First-principles data

[DFT-HSE06] Ba2Cu2Cd2S5 in C2/m: calculated band gap = 2.16 eV; vs lab value: band gap 2.21 eV (UV-vis diffuse reflectance)
[PET-OMat-S+D3(BJ) (machine-learned potential)] Cs2LiInI4 in P2/m: lowest optical phonon at the zone centre (negative if imaginary) = -92.59 cm⁻¹
[DFT-PBEsol] Ca3AgIn2 in P4/mmm: volume = 26.3 Å³/atom
[DFT-r2SCAN] CsRb2TaPo4 in I-42m (remark: without LO-TO splitting): highest zone-center phonon frequency = 178 cm-1
[r2SCAN+D3(BJ)] RbSrCO3F in P-6m2: formation energy = -2.65 eV/atom
[PET-MAD-S 1.6 (machine-learned potential)] AgCuZnGeS4 in I-4: elastic constant C44 = 32.24 GPa, Poisson's ratio (Hill average) = 0.345, longitudinal speed of sound in a polycrystal = 4.728 km/s, transverse speed of sound in a polycrystal = 2.302 km/s, elastic Debye temperature = 283.7 K
[DFT-HSE06] AgAuZnGeTe4 in I-4: mean electron effective mass = 0.05 m_e
[MS1] CaAlIn5 in P4/mmm: density of states within about 0.2 eV of the Fermi level = 0.347 states/eV per atom
[DFT-PBEsol] Ag3CuAl2 in Pm: density of states within about 0.2 eV of the Fermi level = 0.249 states/eV per atom, Drude plasma energy (mean over directions) = 7.473 eV, resistivity times mean free path, ρλ (mean over directions) = 10.44 10⁻¹⁶ Ω m²
[CHGNet 0.3.0 (machine-learned potential)] SrRhF6 in R-3 (remark: without LO-TO splitting): highest zone-center phonon frequency = 524 cm-1
[PET-MAD-S 1.6+D3(BJ) (machine-learned potential)] PN2F5 in P1: volume = 15.3 Å³/atom
[vdW-DF3-opt1] AgSbTe in C2/c (remark: doubtful: it includes the strain energy of another functional's geometry): formation energy = 0.02 eV/atom
[DFT (LDA)] C5Ge2Si3 in Imm2: volume = 11.6 Å³/atom
[DFT-HSE06] B7N6P in R3m: volume = 6.5 Å³/atom
[vdW-DF-cx] Ta2ZrTiSi2 in C2/m: density of states within about 0.4 eV of the Fermi level = 0.629 states/eV per atom
[DFT-HSE06] Cd4Zn4S7Se in P3m1: calculated smallest direct gap = 1.772 eV
[LC-ωPBE+SOC] InAlAsSb in P222_1: volume = 27.3 Å³/atom
[r2SCAN+SOC] Ca2ZrTiN4 in P4mm: calculated band gap = 1.40 eV
[DFT-r2SCAN] Au2AsPO8 in C2, +3.6% uniaxial strain along [010] (remark: without LO-TO splitting): highest zone-center phonon frequency = 1034 cm-1
[optB88-vdW] Ti3Mo5 in Im-3m: density of states within about 0.2 eV of the Fermi level = 1.314 states/eV per atom
[DFT-PBEsol] LiYOS in P4/nmm: calculated smallest direct gap = 2.919 eV
[DFT-PBEsol] La2PdSi in Amm2: formation energy = -0.75 eV/atom
[DFT-r2SCAN] AlGa3N3Sb in Cm: mean distance from the Sb site to its 4 nearest neighbours = 2.644 Å
[DFT-PBEsol] Pd2Cu2InSn in I4mm, biaxially strained by -0.8% in the (110) plane: volume = 16.2 Å³/atom
[DFT-HSE06] Ca2MgZn3 in R-3m: calculated band gap = 0.00 eV
[HISS] chalcopyrite CdGeP2, biaxially strained by -1% in the (110) plane (remark: without LO-TO splitting): highest zone-center phonon frequency = 419 cm-1
[DFT-HSE06] CdZn3Se4 in R3m, -1.2% biaxial strain in the (11-20) plane: lowest optical phonon at the zone centre (negative if imaginary) = 34.29 cm⁻¹
[DFT-PBEsol] Ca2NH in R3m: volume = 15.9 Å³/atom; vs lab value: Ca2NH (Fd-3m): volume 16.28 Å³/atom (293 K, diffraction)
[DFT-PBEsol] AlBP2 in Pmn2_1: volume = 15.5 Å³/atom
[PET-OMAD-S (machine-learned potential)] Al5P4As in I-4m2 (remark: without LO-TO splitting): highest zone-center phonon frequency = 466 cm-1
[HISS] CuGa2AsS2 in I-4m2, +2% uniaxial strain along [100], other dimensions held: calculated smallest direct gap = 1.554 eV, energy relative to the unstrained cell = 3.804 meV/atom, uniaxial stress, positive in tension = 3.010 GPa
[DFT-HSE06] HgSn4S5 in R-3m: formation energy = -0.29 eV/atom